DFT results

In the lab, unstrained In6S7 (P21/m) shows a volume of 22.86 Å³/atom (diffraction). We ran DFT-r2SCAN on monoclinic hexaindium heptasulfide (In6S7) in P2_1/m ((010)-plane biaxial strain: -0.75%) and found that its average volume per atom is 23.2 Å3/atom.
When tetragonal ZrSnO4 in P-42_1m is calculated with DFT-PBEsol, the average volume per atom is 12.5 Å3/atom.
When rhombohedral Al3ScO6 in R-3 is calculated with LAK (remark: doubtful), the harmonic average of the effective mass of holes over crystal directions is 3.478 m_e.
When orthorhombic Co6Mg3Al2Si in Immm is calculated with HSEsol, the average volume per atom is 11.4 Å3/atom.
We ran N12 on tetragonal V2ZrCo3 in P4/mmm and found that its electronic density of states near the Fermi level (within about 0.2 eV) is 1.106 states/eV per atom, its spin polarization around the Fermi energy is 22.21 %, its maximum local spin moment is 1.065 Bohr magnetons, its MCA energy (positive for easy-axis anisotropy) is -0.014 meV per atom, its K_MCA (> 0 for an easy axis) is -0.179 MJ/m³ and its orbital magnetic moment μL of the most magnetic species is 0.017 Bohr magnetons.
When InSiO3 in P-31m (-2% uniaxial strain along [1-100]) is calculated with DFT-r2SCAN, the harmonic average of the effective mass of holes over crystal directions is 1.011 m_e, the E(ε) − E(0) is 3.606 meV per atom and the uniaxial tensile stress (negative in compression) is -4.073 GPa.
When Mg4IrPtIn2 in P-6m2 is calculated with DFT-r2SCAN, the elastic constant C33 is 140.4 GPa, the elastic constant C44 is 23.49 GPa, the Poisson's ratio (Hill) is 0.347, the longitudinal sound velocity vl (polycrystalline) is 4.191 km s⁻¹, the transverse sound velocity vt of the polycrystalline aggregate is 2.029 km s⁻¹ and the Debye temperature derived from elastic moduli is 252.5 K.
When rhombohedral Ba3ErVS6 in R-3c is calculated with DFT-PBE, the formation energy is -2.15 eV per atom.
We ran PBEsol+SOC on monoclinic PdAg in P2_1/m and found that its electronic density of states near the Fermi level (within about 0.2 eV) is 0.483 states/eV per atom.
We ran DFT-r2SCAN on trigonal RuNi6Ag3 in P3m1 and found that its average volume per atom is 13.0 Å3/atom.
When tetragonal Ta5Se4 in I4/m is calculated with DFT (LDA), the electronic density of states near the Fermi level (within about 0.2 eV) is 0.505 states/eV per atom.
When Ti3AlC in Pm-3m is calculated with PBEsol+DMFT, the theoretical band gap is 0.00 eV.
We ran PET-OMAD-S (machine-learned potential) on monoclinic ordered In0.125Al0.875P0.25As0.75 in Pm and found that its lowest optical phonon frequency at Γ (imaginary shown as negative) is 47.91 cm^-1.
We ran DFT (LDA) on tetragonal V2CrCu in P4/mmm and found that its electronic density of states near the Fermi level (within about 0.2 eV) is 0.955 states/eV per atom and its ⟨vF⟩ is 2.599 10⁵ m/s.
When orthorhombic NbWCu2Al4 in C222 (ordered P-4m2 structure) is calculated with r²SCAN+SOC, the electronic density of states near the Fermi level (within about 0.4 eV) is 0.570 states/eV per atom.
When cubic NiCd3 in Pm-3m is calculated with LDA (VWN), the electronic density of states near the Fermi level (within about 0.2 eV) is 0.420 states/eV per atom and the ⟨vF⟩ is 8.523 10⁵ m/s.
When trigonal HfMo3Se2Te6 in P3m1 is calculated with r²SCAN+rVV10, the formation energy is -0.52 eV per atom.
When La2Fe2O3S2 (anti-Sr2MnO2Mn2Sb2 type, tetragonal, I4/mmm) is measured, the ordered moment is 3.3 μB (for Fe, 1.8 K, neutron powder diffraction). When tetragonal La2Fe2O3S2 in I4/mmm (opposite spins on successive (101) layers) is calculated with DFT-r2SCAN, the maximum local spin moment is 3.215 Bohr magnetons.
We ran PBEsol+DMFT on cubic VCo2Si in Fm-3m and found that its theoretical band gap is 0.00 eV.
When L21 UNi2In ((001)-plane biaxial strain: +1.2%) is calculated with DFT-HSE06 (remark: doubtful: the cells may be in different spin or electronic states, so their differences needn't come from the stated change), the electronic density of states near the Fermi level (within about 0.2 eV) is 0.988 states/eV per atom, the ⟨vF⟩ is 2.823 10⁵ m/s, the E(ε) − E(0) is -16.31 meV per atom and the average in-plane stress (σxx + σyy)/2 (tensile > 0) is -0.390 GPa.
We ran r²SCAN-L on orthorhombic AsNO in I2_12_12_1 and found that its theoretical band gap is 2.30 eV.
When beta1-Cu3Al in Fm-3m (+1% uniaxial strain along [111]) is calculated with DFT-HSE06, the theoretical band gap is 0.00 eV.
We ran DFT-HSE06 on tetragonal LaCr12 in I4/mmm (remark: doubtful: it includes the strain energy of another functional's geometry) and found that its formation energy is 1.34 eV per atom.
When trigonal Hf2Zr3N4 in P-3m1 is calculated with MACE-MPA-0 (machine-learned potential), the average volume per atom is 13.3 Å3/atom.